Task: estimate the PET-MAD-S 1.6 (machine-learned potential) result for CuAu-I ordered As₂GaIn.
Answer: Voigt–Reuss–Hill shear modulus 31.95 GPa, Young's modulus (Voigt–Reuss–Hill average) 81.01 GPa, c11 105.9 GPa, c12 22.93 GPa, c13 44.41 GPa and c33 88.18 GPa

Q: What does PET-OMat-S (machine-learned potential) give for AsPTaV (No. 44)?
A: The Voigt–Reuss–Hill shear modulus is 92.39 GPa, the Young's modulus (Voigt–Reuss–Hill average) is 233.0 GPa, the νH is 0.261, the vL (polycrystal) is 5.648 km/s, the transverse acoustic velocity vT in polycrystalline form is 3.213 km/s and the Debye temperature (elastic) is 424.9 K.

Task: estimate the PET-OMAD-S (machine-learned potential) result for C₅Nb₃Ta₂ (No. 166).
Answer: Voigt–Reuss–Hill shear modulus 142.0 GPa, Young's modulus (Voigt–Reuss–Hill average) 365.3 GPa, c11 466.8 GPa, c12 174.9 GPa, c13 215.1 GPa and c33 419.8 GPa

Q: What does PET-OMat-S (machine-learned potential) give for GeNbSi₃Ti (No. 21)?
A: The Voigt–Reuss–Hill shear modulus is 108.9 GPa and the Young's modulus (Voigt–Reuss–Hill average) is 263.1 GPa.

Task: estimate the EAM (force field) result for CoFe (No. 65).
Answer: Voigt–Reuss–Hill shear modulus 68.85 GPa, Young's modulus (Voigt–Reuss–Hill average) 184.1 GPa, ΔE (vs. P6̄m2 phase) -34.49 meV atom⁻¹, νH 0.337, vL (polycrystal) 5.772 km/s and transverse acoustic velocity vT in polycrystalline form 2.864 km/s

Task: estimate the PET-MAD-S 1.6 (machine-learned potential) result for C₂Ge₂Si₃Sn (No. 25) (remark: doubtful: it relaxed to a cell whose proportions differ from the given one's by over 8%).
Answer: Voigt–Reuss–Hill shear modulus 59.28 GPa and Young's modulus (Voigt–Reuss–Hill average) 151.0 GPa

Task: estimate the MACE-MPA-0 (machine-learned potential) result for GeO₆Ti₂ (No. 5).
Answer: Voigt–Reuss–Hill shear modulus 17.01 GPa, Young's modulus (Voigt–Reuss–Hill average) 39.45 GPa, νH 0.160, vL (polycrystal) 3.956 km/s, transverse acoustic velocity vT in polycrystalline form 2.518 km/s and Debye temperature (elastic) 313.4 K

Q: What does PBE give for AlAsGaSb (No. 160)?
A: The Voigt–Reuss–Hill shear modulus is 31.34 GPa, the Young's modulus (Voigt–Reuss–Hill average) is 78.34 GPa, the c11 is 95.97 GPa, the c12 is 31.16 GPa, the c13 is 26.33 GPa and the c33 is 110.2 GPa.

Task: estimate the PET-OMat-S (machine-learned potential) result for O₈TaV₃ (No. 65).
Answer: Voigt–Reuss–Hill shear modulus 103.2 GPa and Young's modulus (Voigt–Reuss–Hill average) 267.8 GPa

Task: estimate the PET-OMat-S (machine-learned potential) result for C₃TaTiW (No. 107).
Answer: Voigt–Reuss–Hill shear modulus 176.1 GPa, Young's modulus (Voigt–Reuss–Hill average) 445.8 GPa, c11 552.2 GPa, c12 236.8 GPa, c13 170.4 GPa and c33 595.5 GPa

When BP (F-43m) is measured, the shear modulus is 136 GPa and the Young's modulus is 324 GPa.
Task: estimate the PET-MAD-S 1.6 (machine-learned potential) result for wurtzite BP.
Answer: Voigt–Reuss–Hill shear modulus 158.3 GPa, Young's modulus (Voigt–Reuss–Hill average) 361.6 GPa, c11 401.0 GPa, c12 72.94 GPa, c13 30.89 GPa and c33 444.1 GPa

Q: What does SevenNet-l3i5 (machine-learned potential) give for BaO₆Ru₂Sr (No. 38)?
A: The Voigt–Reuss–Hill shear modulus is 61.83 GPa and the Young's modulus (Voigt–Reuss–Hill average) is 161.4 GPa.

Q: What does r2SCAN give for Pb₂SSe (No. 166)?
A: The Voigt–Reuss–Hill shear modulus is 31.74 GPa, the Young's modulus (Voigt–Reuss–Hill average) is 80.24 GPa, the c11 is 96.86 GPa, the c12 is 29.94 GPa and the c13 is 43.50 GPa.

Task: estimate the PET-OMAD-S (machine-learned potential) result for HfSi₄Zr₃ (No. 6).
Answer: Voigt–Reuss–Hill shear modulus 89.79 GPa, Young's modulus (Voigt–Reuss–Hill average) 221.1 GPa, νH 0.231, vL (polycrystal) 6.128 km/s, transverse acoustic velocity vT in polycrystalline form 3.624 km/s and Debye temperature (elastic) 463.6 K

Q: What does PET-OMAD-S (machine-learned potential) give for C₆HfTa₅ (No. 164)?
A: The Voigt–Reuss–Hill shear modulus is 163.8 GPa, the Young's modulus (Voigt–Reuss–Hill average) is 414.4 GPa, the c11 is 502.2 GPa, the c12 is 166.5 GPa, the c13 is 216.5 GPa and the c33 is 446.7 GPa.

Task: estimate the MACE-MPA-0 (machine-learned potential) result for HfO₈Ti₂V (No. 47).
Answer: Voigt–Reuss–Hill shear modulus 90.71 GPa and Young's modulus (Voigt–Reuss–Hill average) 237.5 GPa

Q: What does PET-OMAD-S (machine-learned potential) give for Hf3Si3N8 (P-6)?
A: The Voigt–Reuss–Hill shear modulus is 50.57 GPa, the Young's modulus (Voigt–Reuss–Hill average) is 136.4 GPa, the c11 is 202.4 GPa, the c12 is 138.8 GPa, the c13 is 83.69 GPa and the c33 is 350.5 GPa.

Q: What does SevenNet-0 (machine-learned potential) give for CoFeNiRe (No. 47) (remark: not the ground state)?
A: The Voigt–Reuss–Hill shear modulus is 74.81 GPa, the Young's modulus (Voigt–Reuss–Hill average) is 204.1 GPa, the νH is 0.364, the vL (polycrystal) is 5.231 km/s, the transverse acoustic velocity vT in polycrystalline form is 2.418 km/s and the Debye temperature (elastic) is 357.5 K.

Q: What does MACE-MPA-0 (machine-learned potential) give for ErCoAuB2 (I-4m2)?
A: The Voigt–Reuss–Hill shear modulus is 77.31 GPa, the Young's modulus (Voigt–Reuss–Hill average) is 200.4 GPa, the c11 is 239.2 GPa, the c12 is 134.5 GPa, the c13 is 111.8 GPa and the c33 is 281.6 GPa.

Experiment gives O3SrZr (Pnma) a Poisson's ratio of 0.25. Experiment gives O3SrZr (perovskite, Pnma) a Young's modulus of 170 GPa.
Q: What does PET-MAD-S 1.6+D3(BJ) (machine-learned potential) give for cubic O₃SrZr (No. 221)?
A: The Voigt–Reuss–Hill shear modulus is 95.78 GPa, the Young's modulus (Voigt–Reuss–Hill average) is 239.9 GPa, the c11 is 341.7 GPa, the c12 is 71.50 GPa, the c44 is 75.87 GPa and the νH is 0.253.

Task: estimate the LDA result for GaInSe₂ (No. 160).
Answer: Voigt–Reuss–Hill shear modulus 18.38 GPa, Young's modulus (Voigt–Reuss–Hill average) 46.72 GPa, c11 82.49 GPa, c12 25.65 GPa and c13 17.48 GPa

Q: What does PET-OMat-S (machine-learned potential) give for CHfMoN (No. 156)?
A: The Voigt–Reuss–Hill shear modulus is 178.0 GPa, the Young's modulus (Voigt–Reuss–Hill average) is 442.4 GPa, the c11 is 544.9 GPa, the c12 is 165.8 GPa, the c13 is 122.5 GPa and the c33 is 672.8 GPa.

Task: estimate the RPBE result for cubic perovskite CdCl₃Cs.
Answer: Voigt–Reuss–Hill shear modulus 11.64 GPa, Young's modulus (Voigt–Reuss–Hill average) 29.98 GPa, c11 39.14 GPa, c12 15.70 GPa and c44 11.59 GPa

Experimentally, SiO2 (P42/mnm) has a shear modulus of 220 GPa (stishovite), a Young's modulus of 531 GPa (ultrasonic sound velocities), a C11 of 453 GPa (stishovite (rutile structure), 298 K), a C12 of 211 GPa (stishovite (rutile structure), 298 K), a C13 of 203 GPa (stishovite (rutile structure), 298 K) and a C33 of 776 GPa (stishovite (rutile structure), 298 K).
Task: estimate the PET-MAD-S 1.6 (machine-learned potential) result for stishovite (SiO2) (P42/mnm).
Answer: Voigt–Reuss–Hill shear modulus 221.6 GPa, Young's modulus (Voigt–Reuss–Hill average) 529.4 GPa, c11 425.5 GPa, c12 176.4 GPa, c13 186.7 GPa and c33 723.1 GPa

Task: estimate the SevenNet-l3i5 (machine-learned potential) result for GaN₃Sc₂ (No. 164) (keeping the Sc₂AlN₃ lattice).
Answer: Voigt–Reuss–Hill shear modulus 101.4 GPa, Young's modulus (Voigt–Reuss–Hill average) 265.5 GPa, c11 408.0 GPa, c12 169.2 GPa, c13 128.1 GPa and c33 428.2 GPa

Q: What does MACE-MPA-0 (machine-learned potential) give for LuO₈Ta₂Y (No. 5)?
A: The Voigt–Reuss–Hill shear modulus is 71.05 GPa, the Young's modulus (Voigt–Reuss–Hill average) is 185.3 GPa, the νH is 0.304, the vL (polycrystal) is 5.460 km/s, the transverse acoustic velocity vT in polycrystalline form is 2.898 km/s and the Debye temperature (elastic) is 417.4 K.

Q: What does PET-MAD-S 1.6 (machine-learned potential) give for MgSe₂Sr (No. 166)?
A: The Voigt–Reuss–Hill shear modulus is 31.77 GPa, the Young's modulus (Voigt–Reuss–Hill average) is 79.88 GPa, the c11 is 91.34 GPa, the c12 is 36.27 GPa, the c13 is 35.07 GPa and the c33 is 98.28 GPa.

Q: What does PET-OMat-S (machine-learned potential) give for Mo₂P₄TaV (No. 25)?
A: The Voigt–Reuss–Hill shear modulus is 123.4 GPa, the Young's modulus (Voigt–Reuss–Hill average) is 304.4 GPa, the νH is 0.234, the vL (polycrystal) is 6.744 km/s, the transverse acoustic velocity vT in polycrystalline form is 3.975 km/s and the Debye temperature (elastic) is 537.1 K.

Task: estimate the r2SCAN result for AlAsGaP (No. 24).
Answer: Voigt–Reuss–Hill shear modulus 50.71 GPa, Young's modulus (Voigt–Reuss–Hill average) 126.2 GPa, νH 0.244, HV (empirical estimate) 7.657 GPa and vL (polycrystal) 6.195 km/s

Q: What does MACE-MPA-0 (machine-learned potential) give for NiCu2 (Fm-3m)?
A: The Voigt–Reuss–Hill shear modulus is 6.54 GPa, the Young's modulus (Voigt–Reuss–Hill average) is 19.19 GPa, the c11 is 106.8 GPa, the c12 is 93.51 GPa, the c44 is 6.49 GPa and the νH is 0.467.

Task: estimate the EAM (force field) result for AgCu₃Ni₂ (No. 6).
Answer: Voigt–Reuss–Hill shear modulus 22.87 GPa, Young's modulus (Voigt–Reuss–Hill average) 63.84 GPa, νH 0.396, vL (polycrystal) 3.827 km/s, transverse acoustic velocity vT in polycrystalline form 1.591 km/s and Debye temperature (elastic) 229.5 K

Task: estimate the PET-OMat-S (machine-learned potential) result for cubic Laves phase Ru₂Th.
Answer: Voigt–Reuss–Hill shear modulus 6.61 GPa, Young's modulus (Voigt–Reuss–Hill average) 19.56 GPa, c11 168.1 GPa, c12 161.1 GPa, c44 10.11 GPa and νH 0.480